First-principles data

crystal, symmetry, theory, remark, result, measured
half-Heusler BiGdPd, -, vdW-DF-cx, -, K_0 85 GPa, -
cubic spinel cadmium chromite, -, "PBEsol+U, on the crystal relaxed again in that, with a U of 2.8 eV on Cr", the highest polar mode's, zone-center TO phonon frequency 586 cm-1, -
SiB6 (silicon hexaboride), "Pm-3m, cubic", r2SCAN+rVV10, -, cell parameter a 4.126 angstrom, a = 4.13 Å (diffraction)
antifluorite lithium selenide, -, HSE06+D3, -, formation energy per atom -1.47 eV atom⁻¹, "formation enthalpy = -442.3 kJ/mol, or -1.528 eV/atom (calorimetry)"